Computed values

At the r2SCAN level, copper incorporated on the nickel sublattice (CuNi) in Ni$_2$YSi$_2$ (space group I4/mmm) (25% Cu) shows a mean density of states in a window of roughly ±0.4 eV centred on E$_F$ of 0.470 states/eV per atom. According to r²SCAN+D3(BJ), iodine incorporated on the selenium sublattice (ISe) (site 1 of 3) in ordered In$_{0.75}$Ga$_{0.25}$Te$_{0.25}$Se$_{0.75}$ (space group P3m1) (1 in 12) (remark: doubtful) has a substitutional energy of 0.86 eV. According to PBE0@PBE, the (11-20) surface of Zn2PI (space group P3m1) (4.0 Å film) has an ionization energy of 6.82 eV. According to PBE, a sheet of WS$_2$ (space group P6$_3$/mmc) (2 layers) has an ionization energy of 5.27 eV. Experimentally, WS2 (R3m) has an ionisation energy of 5.74 eV (film, 1 layer).